DFT results

DFT-PBE run on Ge1 Mg1 O3 (space group #12) finished: calculated smallest valence-to-conduction band gap at the same k-point = 2.356 eV; vs experiment: Ge1 Mg1 O3 (Pbca): optical gap = 5.68 eV (polycrystal, 295 K, diffuse reflectance)